{"formula": "L12 Ni3Al", "xc": "PBEsol", "elastic constant C33 [GPa]": 274, "elastic constant C44 [GPa]": 147, "elastic constant C66 [GPa]": 147, "observed": "C44 = 125 GPa (quoted from Yoo)"}
{"formula": "siderite (FeCO3)", "sg": "R-3c", "xc": "BEEF-vdW", "elastic constant C33 [GPa]": 119, "elastic constant C44 [GPa]": 29.1, "elastic constant C66 [GPa]": 40.3, "observed": "C33 = 125 GPa (by Brillouin spectroscopy), C44 = 41 GPa (by Brillouin spectroscopy), C66 = 59 GPa (give or take 3, by Brillouin spectroscopy)"}
{"formula": "RhAs3", "sg": "Im-3", "xc": "PBE", "elastic constant C33 [GPa]": 221, "elastic constant C44 [GPa]": 69.5, "elastic constant C66 [GPa]": 69.5}
{"formula": "cubic Hf3N4", "xc": "vdW-DF-cx", "elastic constant C33 [GPa]": 475, "elastic constant C44 [GPa]": 146, "elastic constant C66 [GPa]": 146}
{"formula": "NbRh3", "sg": "Pm-3m", "xc": "BLYP", "elastic constant C33 [GPa]": 346, "elastic constant C44 [GPa]": 147, "elastic constant C66 [GPa]": 147}
{"formula": "monoclinic ZrO2", "xc": "vdW-DF2", "elastic constant C33 [GPa]": 254, "elastic constant C44 [GPa]": 66.7, "elastic constant C66 [GPa]": 105}
{"formula": "Ca3Al2Si3O12 garnet", "xc": "MS2", "elastic constant C33 [GPa]": 320, "elastic constant C44 [GPa]": 102, "elastic constant C66 [GPa]": 102, "observed": "C44 = 104.6 GPa (grossular, garnet, single crystal, 298 K, 99 mol% grossular)"}
{"formula": "hcp Tc", "xc": "HSEsol", "elastic constant C33 [GPa]": 652, "elastic constant C44 [GPa]": 103, "elastic constant C66 [GPa]": 146}
{"formula": "InP", "xc": "MS2", "elastic constant C33 [GPa]": 96.1, "elastic constant C44 [GPa]": 43.1, "elastic constant C66 [GPa]": 43.1, "observed": "C44 = 45.6 GPa"}
{"formula": "MAX-phase Ti2GaN", "xc": "SCAN", "elastic constant C33 [GPa]": 305, "elastic constant C44 [GPa]": 132, "elastic constant C66 [GPa]": 122}
{"formula": "La2Zr2O7", "sg": "Fd-3m", "xc": "RPBE", "elastic constant C33 [GPa]": 251, "elastic constant C44 [GPa]": 79.0, "elastic constant C66 [GPa]": 79.0}
{"formula": "LiGdF4", "sg": "I41/a", "xc": "vdW-DF2", "elastic constant C33 [GPa]": 142, "elastic constant C44 [GPa]": 35.9, "elastic constant C66 [GPa]": 27.2}